Calculated properties

ordered SrS$_{0.5}$Se$_{0.5}$ (P4/mmm) | AM05 | volume 28.6 Å³ per atom
NaRuF6 (R-3) | DFT-r2SCAN (remark: doubtful: two programs disagree under PBEsol) | volume 14.5 Å³ per atom
TiRhAs (F-43m), +1% uniaxial strain along [111] | LAK | volume 17.4 Å³ per atom; vs experiment: unstrained TiRhAs (Pnma): volume = 14.88 Å³/atom (diffraction)
Ga5P4Sb (Imm2), -0.5% biaxial strain in the (100) plane | PET-MAD-S 1.6 (machine-learned potential) | volume 21.6 Å³ per atom
ScHfIrAg (F$\bar{4}$3m) | BLYP+SOC | volume 19.2 Å³ per atom
HgPtCl6 (C2/m), +3% uniaxial strain along [001] | vdW-DF | volume 27.3 Å³ per atom
full-Heusler TiNi$_{2}$In | LAK | volume 14.7 Å³ per atom
ZrTi5O2 (Imm2) | r2SCAN+D3(BJ)-ATM (remark: doubtful: the cells may differ in a second way, such as a distortion that only some of them made, so their differences needn't come from the stated change) | volume 14.1 Å³ per atom
CsInSe (C2/m) | DFT-r2SCAN | volume 41.7 Å³ per atom
CaWO4 (I41/a), -1.5% uniaxial strain along [001] | DFT-HSE06 | volume 13.1 Å³ per atom; vs experiment: unstrained CaWO4 (I41/a): volume = 13.04 Å³/atom (298 K, diffraction)
4H-silicon carbide, -2.4% biaxial strain in the (0001) plane | DFT-PBEsol | volume 9.9 Å³ per atom; vs experiment: unstrained SiC (R3m): volume = 10.36 Å³/atom (diffraction)
Cs$_{2}$Na$_{2}$TiTe$_{4}$ (C222) | DFT-HSE06 | volume 44.1 Å³ per atom